First-principles data

[DFT-HSE06] SrSc2In3 (P4/mmm), (101) surface, 6.9 Å film (remark: doubtful: it includes the strain energy of another functional's geometry): surface energy σ = 0.94 J m-2
[r2SCAN+SOC] ZrTiSn (P4/nmm, tetragonal), (001) slab, 7.7 Å slab: surface energy σ = 1.26 J m-2
[DFT-HSE06] La₃IrPt₂ (C2/m, monoclinic), (100) slab, 20.6 Å slab: work function φ = 3.12 eV
[MACE-MPA-0 (machine-learned potential)] SrEu3Mg4Bi8 (Amm2): K_0 = 34 GPa
[HSEsol] Zr₄NbPd₃ (P4/mmm, tetragonal): calculated E_g = 0.00 eV
[DFT-HSE06] H₂NiSeO₅ (C2/c, monoclinic), neutral missing oxygen atom (next to 2 H), 36-atom cell, μ_i = μ_i(pure element) (remark: doubtful: it includes the strain energy of another functional's geometry): E_form = 4.16 eV
[r2SCAN0] Sr₂SnO₄ (strontium orthostannate) (P4₂/ncm, tetragonal), gold-for-tin substitution, 1 of 4 replaced (remark: doubtful: the run may have ended in a false, metastable or unconverged electronic or spin state): calculated largest gap near E_F = 1.140 eV, calculated energy gap between occupied and unoccupied states = 0.000 eV, net spin magnetic moment per cell = 0.500 μB, highest spin moment of any atom = 0.234 μB; vs observed: undoped Sr2SnO4 (Cmce): optical gap = 4.6 eV (roughly, at an unstated temperature, by optical absorption)
[DFT-r2SCAN] TiMo₂SiC₄ (P3m1, trigonal): near-Fermi-level density of states (DOS, window half-width ≈ 0.2 eV) = 0.235 states/eV per atom
[DFT-r2SCAN] BaSi4O9 (P-6c2), Sb substituting for Si (6-fold site), 1 in 8 (remark: doubtful): substitution energy E_sub = 5.74 eV
[DFT-HSE06] Ga5Al3As7Sb (Pm), Be substituting for Al (site 1 of 3), 1 in 6: substitution energy E_sub = 1.34 eV
[DFT-PBEsol] Ti4BiN2S (P-6m2), neutral Ti-on-Bi antisite, 32-atom cell: near-Fermi-level density of states (DOS, window half-width ≈ 0.4 eV) = 0.569 states/eV per atom
[DFT-HSE06] MgScNi₄ (F4̄3m, cubic), zinc-for-nickel substitution, 1 of 16 replaced: near-Fermi-level density of states (DOS, window half-width ≈ 0.4 eV) = 0.413 states/eV per atom
[DFT-HSE06] Ga₂Al₂BAs₅ (Cm, monoclinic), neutral missing aluminum atom (site 1 of 2), 30-atom cell, μ_i = μ_i(pure element) (remark: doubtful: it includes the strain energy of another functional's geometry): E_form = 4.47 eV
[DFT-PBEsol] TaRh₂ (Cmcm, orthorhombic): near-Fermi-level density of states (DOS, window half-width ≈ 0.2 eV) = 0.649 states/eV per atom
[DFT (LDA)] ZrAu₂, (100)-cut slab, about 7 Å thick, with silver in place of the outermost gold: near-Fermi-level density of states (DOS, window half-width ≈ 0.2 eV) = 1.010 states/eV per atom
[r2SCAN+SOC] Sc₄Pd₂AuGa (R3̄m, rhombohedral): near-Fermi-level density of states (DOS, window half-width ≈ 0.2 eV) = 0.594 states/eV per atom
[WC] ZrTiNb₂N₄ (P3m1, trigonal), neutral titanium-on-zirconium antisite defect, 32-atom cell, μ_i = μ_i(pure element) (remark: doubtful: it includes the strain energy of another functional's geometry): E_form = 0.07 eV
[TPSS] SrCa₂O₃ (P3̄m1, trigonal): harmonic average of the effective mass of holes over crystal directions = 0.841 m₀
[DFT-r2SCAN] Hf₂C (R3̄m, rhombohedral): average volume per atom = 16.3 Å3/atom
[DFT-r2SCAN] chalcopyrite copper gallium diselenide, beryllium-for-gallium substitution, 1 of 10 replaced: unit cell dimension a = 5.587 Å, unit cell dimension c = 11.01 Å, mean dopant-site bond length (CN = 4) = 2.260 Å, relative variation of the volume per atom = -1.538 %
[PBEsol+SOC] indium monotelluride-II, arsenic-for-indium substitution, dopant: As, 12.5%: near-Fermi-level density of states (DOS, window half-width ≈ 0.4 eV) = 0.439 states/eV per atom
[DFT-PBEsol] Zr2PtGa2 (P4/mbm), Nb substituting for Zr, 1 in 12: unit cell dimension a = 6.473 Å, unit cell dimension c = 4.132 Å, mean dopant-site bond length (CN = 15) = 3.064 Å, relative variation of the volume per atom = -0.741 %
[DFT-HSE06] In₅N₂As₂Sb (Cm, monoclinic), neutral missing arsenic atom (site 2 of 2), simulation box of 30 atoms: near-Fermi-level density of states (DOS, window half-width ≈ 0.4 eV) = 0.090 states/eV per atom
[optB88-vdW] Ti₂VSe₆ (C2/m, monoclinic), nanosheet, 2-layer stack: work function φ = 5.73 eV